First-principles data

crystal	space group	case	lab value	theory	remark	result
tetragonal Ti-Ru-Al compound Ti2RuAl	#123	-	-	DFT-PBEsol	-	second-order elastic constant C13 142.5 GPa; second-order elastic constant C33 179.5 GPa; second-order elastic constant C44 77.05 GPa; polycrystalline Poisson's ratio ν (Hill average) 0.352; polycrystalline P-wave velocity 6.083 km/s; transverse elastic wave velocity in the polycrystal 2.907 km/s
cubic Mo-Co-Ag-Cu compound MoCoAgCu	#216	-	-	DFT-PBE	doubtful: it includes the strain energy of another functional's geometry	ΔEf 0.44 eV per atom
marcasite-type RuAs2	Pnnm	-	volume 16.61 Å³/atom (diffraction)	DFT-PBE	-	average volume per atom 17.2 Å³ per atom
zinc-blende AlP	F-43m	at 4 GPa	-	WC	-	direction-averaged hole mass mh (harmonic mean) 0.355 m0